DFT results

* rock-salt CsF (space group Fm-3m): HSE06@PBE calculated smallest direct gap 7.727 eV
* InBr (space group Cmcm), at the lattice parameters of InI: DFT-LDA calculated smallest direct gap 1.372 eV; vs experimental value: unstrained InBr (Cmcm): smallest direct gap 2.33 eV (2 K, polarised reflection)
* zinc-blende InSb (space group F-43m), at 2 GPa: PBEsol0 calculated smallest direct gap 1.022 eV; vs experimental value: InSb (cubic, F-43m) at ambient pressure: band gap 0.18 eV (300 K)
* rutile SnO2 (space group P42/mnm), at 4 GPa: GW (G0W0 from PBE) calculated smallest direct gap 2.497 eV; vs experimental value: SnO2 (rutile, P42/mnm) at ambient pressure: band gap 3.7 eV
* NaBr (space group Fm-3m), at the lattice parameters of NaCl: PBEsol+D3 calculated smallest direct gap 4.856 eV; vs experimental value: unstrained NaBr (rock salt, Fm-3m): band gap 7.1 eV (mostly low-temperature values)
* InAl3P4 (space group I-42m): HSE06@PBE calculated smallest direct gap 2.392 eV
* rock-salt NaF: r²SCAN+D4 calculated smallest direct gap 7.437 eV; vs experimental value: band gap 11.5 eV
* KO3Br (space group R3m), ε_biax = +3.6% in the (0001) plane: GW (G0W0 from PBE) calculated smallest direct gap 6.418 eV
* AlAs, ε_biax = +2% in the (111) plane: DFT (PBEsol) calculated smallest direct gap 1.490 eV; vs experimental value: unstrained AlAs (F-43m): smallest direct gap 3.02 eV (298 K, at zone centre)
* rock-salt BaTe: HSEsol calculated smallest direct gap 2.603 eV
* Nowotny–Juza LiMgAs: LDA+SOC calculated smallest direct gap 1.699 eV
* α-alane (AlH3), at a pressure of 1.5 GPa: DFT (PBE) calculated smallest direct gap 2.354 eV; vs experimental value: AlH3 (R-3c) at ambient pressure: optical gap 3.72 eV (powder, UV-vis diffuse reflectance absorption edge)
* GaBP2 (space group P3m1), at 1.5 GPa: DFT-LDA calculated smallest direct gap 1.070 eV
* zinc-blende GaP (space group F-43m), at 0.5 GPa: HSE06@PBE calculated smallest direct gap 2.844 eV; vs experimental value: GaP (F-43m) at ambient pressure: smallest direct gap 2.77 eV (E0 transition)
* half-Heusler TiPdGe, at a pressure of 10 GPa: HSE03 calculated smallest direct gap 2.003 eV
* Föppl-structure LiO, at a pressure of 4.5 GPa: PW91 calculated smallest direct gap 2.317 eV; vs experimental value: LiO (P63/mmc) at ambient pressure: optical gap 3.0 eV (powder, 295 K, UV/Vis diffuse reflectance)
* rhombohedral KNbO3 (space group R3m), at 4 GPa: GW (G0W0 from PBE) calculated smallest direct gap 4.057 eV
* ScBO3 (space group R-3c), at the lattice parameters of LuBO3: DFT (PBEsol) calculated smallest direct gap 3.695 eV
* InAl2PAs2 (space group P3m1), -1.5% uniaxial strain along [1-100]: HSE06@PBE calculated smallest direct gap 1.630 eV
* GeSi3 (space group P3m1), ε_biax = -1.6% in the (0001) plane: HSE06 hybrid DFT calculated smallest direct gap 1.726 eV
* wurtzite InN (space group P63mc), at 6 GPa: HSE06 hybrid DFT calculated smallest direct gap 0.891 eV; vs experimental value: InN (P63mc) at ambient pressure: band gap 0.7 eV (300 K, direct)
* GeSiC2 (space group P-6m2), -3% uniaxial strain along [1-100], other dimensions held: HSE06 hybrid DFT calculated smallest direct gap 2.412 eV
* zinc-blende SiGe (space group F-43m), -1% biaxial strain in the (001) plane: PBE0 calculated smallest direct gap 3.524 eV
* CdTe, ε_biax = +1.2% in the (001) plane: DFT (PBEsol) calculated smallest direct gap 0.561 eV; vs experimental value: unstrained CdTe (zincblende, F-43m): band gap 1.56 eV (300 K)
* MgGeN2 (space group P3m1), ε_biax = -3% in the (0001) plane: HSE06 hybrid DFT calculated smallest direct gap 1.763 eV; vs experimental value: MgGeN2 (Pna21): band gap 4.28 eV (film, optical transmittance)
* antifluorite Na2Se (space group Fm-3m), ε_biax = -1% in the (110) plane: HSE06@PBE calculated smallest direct gap 2.954 eV
* antifluorite Li2S (space group Fm-3m): HSE06 hybrid DFT calculated smallest direct gap 5.358 eV
* NiAs-type MgS: DFT (PBEsol) calculated smallest direct gap 3.505 eV
* AlPO4 (space group I-4), at a pressure of 12 GPa: HSE06@PBE calculated smallest direct gap 8.640 eV
* MgZnO2 (space group R-3m), ε_biax = +1.5% in the (11-20) plane: DFT (PBEsol) calculated smallest direct gap 2.655 eV; vs experimental value: MgZnO2 (alloy, P63mc): band gap 4.5 eV (film)
* half-Heusler TiNiGe (space group F-43m): HSE03 calculated smallest direct gap 1.677 eV
* ZnTe, ε_biax = -1.5% in the (001) plane: GW (G0W0 from PBE) calculated smallest direct gap 2.304 eV; vs experimental value: unstrained ZnTe (F-43m): band gap 2.39 eV (2 K)